First-principles data

At the PET-OMAD-S (machine-learned potential) level, CaMoS₄ in I4₁/a (remark: without LO-TO splitting) shows a highest zone-center phonon frequency of 481 cm-1. At the r²SCAN level, ordered Mg₀.₂₅Zn₀.₇₅Se₀.₅Te₀.₅ in Cm (remark: without LO-TO splitting) shows a highest zone-center phonon frequency of 281 cm-1. At the HISS level, stannite CZGS (+1.6% uniaxial strain parallel to [001]) (remark: without LO-TO splitting) shows a highest zone-center phonon frequency of 407 cm-1. At the r²SCAN level, α-AgGaO2 in R-3m (+2% uniaxial strain along [11-20], other dimensions held) (remark: without LO-TO splitting) shows a highest zone-center phonon frequency of 658 cm-1. In the lab, unstrained AgGaO2 (3-layer polytype, R-3m) shows a highest zone-centre phonon of 674 cm⁻¹ (powder, Raman).